DFT results

With PBEsol, we obtain for MoWTa (P3m1) a resistivity from phonons at 300 K (in the basal plane) of 4.397 μΩ cm, a resistivity from phonons at 300 K (along c) of 4.122 μΩ cm, an electron-phonon coupling constant λ of 0.213 and an electrons' mean free path at 300 K of 20.39 nm.

With HSE06, we obtain for zinc-blende ZnO a theoretical band gap of 2.39 eV. When it is measured, the band gap is 3.27 eV (zinc blende).

Calculations on ordered In$_{0.5}$Ga$_{0.5}$P (P3m1) (+1.2% strain applied along the [0001] axis) with LAK yield a volume of 24.0 Å³ per atom.

With r²SCAN, we obtain for CuBr (cuprous bromide) (Fm$\bar{3}$m) a volume of 19.1 Å³ per atom. Measurements on CuBr (F-43m) find a volume of 23.09 Å³/atom (diffraction).

Calculations on Nb$_3$Sb (Pm$\bar{3}$n) with PBEsol yield a formation energy of -0.34 eV per atom.

With PBE+D3, we obtain for CsCl (cesium chloride) (F$\bar{4}$3m) a volume of 59.6 Å³ per atom. In the lab, CsCl (Pm-3m) shows a volume of 34.84 Å³/atom (diffraction).

Calculations on Ta$_2$ScYO$_8$ (P2) with MS2 (remark: doubtful: it includes the strain energy of another functional's geometry) yield a formation energy of -3.26 eV per atom.

Calculations on AlAs (aluminum arsenide) with PBEsol yield a volume of 22.9 Å³ per atom. As measured, it has a volume of 22.67 Å³/atom (diffraction).

With PBE, we obtain for Na$_4$HF$_3$ (Pm$\bar{3}$m) a formation energy of -2.20 eV per atom.

With PBEsol, we obtain for TiAl2 (Cmcm) (remark: without LO-TO splitting) a highest zone-center phonon of 345 cm⁻¹.

With PBE, we obtain for GaBNP (P3m1) ((0001)-plane biaxial strain: +1.2%) a hole mass (harmonic mean over directions) of 0.376 m_e, an energy relative to the unstrained cell of 4.159 meV/atom and a mean in-plane stress, positive in tension of 4.472 GPa.

With LAK, we obtain for cubic potassium tantalum oxide a shear modulus (Hill average) of 132.5 GPa, a Young's modulus (Hill average) of 327.6 GPa, a Poisson's ratio (Hill average) of 0.236, a longitudinal speed of sound in a polycrystal of 7.464 km/s and a transverse speed of sound in a polycrystal of 4.388 km/s. Experiment gives it a shear modulus of 124 GPa, a Young's modulus of 316 GPa and a Poisson's ratio of 0.27.